{"compound": "intermetallic La2HfZrPt2", "space_group": "C2/c", "system": "neutral Pt-on-Hf antisite defect, 24-atom supercell, referenced to the pure elements", "method": "r2SCAN", "formation energy [eV]": 0.19}
{"compound": "TaCrAlC", "space_group": "P-6m2", "system": "(11-20) surface, 6.0 Å film", "method": "HSE06", "remark": "doubtful: it includes the strain energy of another functional's geometry", "surface energy [J m⁻²]": 2.56}
{"compound": "Ga2In8As3PSb6", "space_group": "Pm", "method": "PBEsol", "ΔH_mix relative to GaIn4As2Sb3 (R3m) and GaIn4P2Sb3 (R3m) [meV atom⁻¹]": 0.239}
{"compound": "NaAg2PS4", "space_group": "I-42m", "method": "LDA", "calculated largest spacing between adjacent energy levels near the Fermi level [eV]": 1.301, "calculated E_gap (HOMO-LUMO) [eV]": 1.301}
{"compound": "SiBiTe3", "system": "neutral vacant Te site in a sheet, 30-atom supercell", "method": "r2SCAN", "vertical height h between the lowest and highest atoms [Å]": 4.092, "mean outward displacement of first-shell atoms from the defect site [Å]": -0.434, "maximum host-atom displacement [Å]": 0.442}
{"compound": "Ag2SnSe3", "space_group": "Fdd2", "method": "PBEsol", "lattice parameter a [Å]": 8.490, "unit-cell edge length b [Å]": 25.67, "lattice constant c [Å]": 11.81, "mass density [g cm⁻³]": 5.899, "average distance from each atom to its closest neighbor [Å]": 2.561, "minimum atomic pair distance r_min [Å]": 2.532, "measured": "Ag2SnSe3 (cubic): density 7.05 g/cm³ (synthesized at 6.5 GPa and 1000 C, X-ray density)"}
{"compound": "vanadium aluminium carbide", "space_group": "R3m", "method": "PET-MAD-S 1.6 (machine-learned potential)", "remark": "without LO-TO splitting", "top zone-centre optical mode [cm^-1]": 699}
{"compound": "chalcopyrite cadmium silicon diarsenide", "space_group": "I-42d", "system": "substitutional Bi impurity at the Cd site, with 25% bismuth", "method": "PBEsol", "calculated E_gap (HOMO-LUMO) [eV]": 0.000}
{"compound": "titanium(II) oxide", "space_group": "P-62m", "method": "LDA", "DOS near EF (about ±0.4 eV) [states/eV per atom]": 0.259}
{"compound": "Hg7STe6", "space_group": "I-4m2", "system": "substitutional vanadium impurity at the Hg site (site 4 of 4), 1 in every 14 substituted", "method": "HSE06", "substitutional energy [eV]": -0.42}
{"compound": "scheelite-type zirconium orthogermanate (101) surface", "system": "t_film = 13.3 Å", "method": "rigid-ion Morse (force field)", "surface energy [J m⁻²]": 2.18}
{"compound": "wolframite-type indium orthovanadate", "space_group": "P2/c", "method": "PBEsol", "calculated electronic band gap [eV]": 1.64}
{"compound": "Sc2Mn2CoAl", "space_group": "C2/m", "method": "PBEsol", "atomic volume [Å3/atom]": 14.2}
{"compound": "KSb4F13", "space_group": "I-4", "system": "neutral vacant Sb site, 36-atom supercell", "method": "LDA", "calculated largest spacing between adjacent energy levels near the Fermi level [eV]": 2.094, "calculated E_gap (HOMO-LUMO) [eV]": 0.725}
{"compound": "rubidium bismuth fluoride (Rb3BiF6)", "space_group": "R3", "system": "neutral vacant Rb site (site 3 of 3), 30-atom supercell", "method": "WC", "total spin magnetic moment of the cell [μB]": 1, "largest local magnetic moment (spin contribution) [μB]": 0.211}
{"compound": "barium hafnium oxide (Ba3Hf2O7)", "space_group": "I4/mmm", "system": "substitutional Y impurity at the Ba site (9-fold site), 1 in every 6 substituted", "method": "LAK", "calculated largest spacing between adjacent energy levels near the Fermi level [eV]": 3.435, "calculated E_gap (HOMO-LUMO) [eV]": 0.454}
{"compound": "intermetallic Mg2Au4Sn", "space_group": "C2/m", "system": "neutral vacant Au site (next to 8 Au and 6 Mg), 42-atom supercell", "method": "SOGGA", "DOS near EF (about ±0.4 eV) [states/eV per atom]": 0.301}
{"compound": "Sr2AlNbO6", "space_group": "Fm-3m", "system": "Pt substituting for Nb, 1 in 4", "method": "HSE06", "remark": "doubtful: it includes the strain energy of another functional's geometry", "substitutional energy [eV]": 10.34}
{"compound": "cubic strontium titanium trioxide", "space_group": "Pm-3m", "method": "r2SCAN", "Voigt–Reuss–Hill shear modulus [GPa]": 121.5, "E_VRH [GPa]": 300.5, "elastic tensor component C11 [GPa]": 353.5, "elastic tensor component C12 [GPa]": 109.2, "elastic tensor component C44 [GPa]": 121.0, "Poisson's ratio (Voigt–Reuss–Hill average)": 0.237, "measured": "shear modulus 117 GPa (cubic perovskite), Young's modulus 267 GPa, C11 311.6 GPa (cubic perovskite, single crystal, 295 K, resonant ultrasound spectroscopy), C12 102 GPa (cubic perovskite, single crystal, 300 K, resonant ultrasound spectroscopy), C44 123.6 GPa (cubic, single crystal), Poisson's ratio 0.24"}
{"compound": "cadmium mercury zinc telluride (CdHg2Zn3Te6)", "space_group": "Cm", "system": "neutral Cd-on-Hg antisite defect (site 2 of 2), 36-atom supercell", "method": "r2SCANh", "calculated largest spacing between adjacent energy levels near the Fermi level [eV]": 1.312, "calculated E_gap (HOMO-LUMO) [eV]": 1.312}
{"compound": "lanthanum platinum selenide (La6PtSe5)", "space_group": "C2/m", "system": "neutral vacant Se site (site 3 of 3), 36-atom supercell", "method": "GAM", "DOS near EF (about ±0.4 eV) [states/eV per atom]": 1.313}
{"compound": "stannite Cu2CdSiTe4", "method": "r2SCAN", "lattice parameter a [Å]": 6.152, "lattice constant c [Å]": 11.85, "measured": "a = 6.073 Å (tetragonal)"}
{"compound": "In5Al2As7", "space_group": "I-4m2", "system": "neutral As-on-In antisite (site 1 of 3), 28-atom cell", "method": "LC-ωPBE", "calculated largest spacing between adjacent energy levels near the Fermi level [eV]": 4.020, "calculated E_gap (HOMO-LUMO) [eV]": 4.020}
{"compound": "hafnon (hafnium(IV) silicate)", "system": "substitutional C impurity at the O site, 1 in every 24 substituted", "method": "r2SCAN", "lattice parameter a [Å]": 6.576, "lattice constant c [Å]": 6.007, "mean separation between the doped site and its nearest neighbour (NN) [Å]": 1.770, "change in cell volume per atom [%]": 1.317}
{"compound": "tin lead titanium oxide (SnPbTi2O6)", "space_group": "I4mm", "method": "GW (G₀W₀@HSE06)", "median optical transition energy [eV]": 7.835}
{"compound": "intermetallic BaPt2Al2", "space_group": "P4/nmm", "system": "neutral Pt self-interstitial, 30-atom supercell, referenced to the pure elements", "method": "PBEsol", "formation energy [eV]": 0.55}
{"compound": "Ti4C3Bi (11-20) surface", "space_group": "R-3m", "system": "t_film = 7.9 Å", "method": "HSE06", "calculated electronic band gap [eV]": 0.00}
{"compound": "titanium iridium silicide (TiIrSi)", "space_group": "Pnma", "system": "substitutional W impurity at the Ti site, 1 in every 8 substituted", "method": "PBEsol", "substitutional energy [eV]": 1.58}
{"compound": "Cs2AgCuBrCl5", "space_group": "Fmm2", "method": "PBEsol", "reflectance R at λ = 589 nm [%]": 12.25, "real refractive index (589 nm)": 1.257, "imaginary refractive index (589 nm)": 0.797, "real refractive index (193 nm)": 2.183, "imaginary refractive index (193 nm)": 0.447}
{"compound": "calcium silver sulfide (CaAg2S2)", "space_group": "P-3m1", "method": "LDA", "calculated Eg (direct) [eV]": 0.607}
{"compound": "intermetallic Mo2Ru5", "space_group": "R-3m", "method": "PBEsol", "DOS near EF (about ±0.2 eV) [states/eV per atom]": 1.143, "Voigt–Reuss–Hill shear modulus [GPa]": 153.4, "E_VRH [GPa]": 395.7, "elastic tensor component C11 [GPa]": 538.9, "elastic tensor component C12 [GPa]": 215.2, "elastic tensor component C13 [GPa]": 181.0}
{"compound": "intermetallic CoPdNi2 (11-20) surface", "space_group": "P3m1", "system": "t_film = 5.1 Å", "method": "PBEsol", "work function Φ [eV]": 4.63}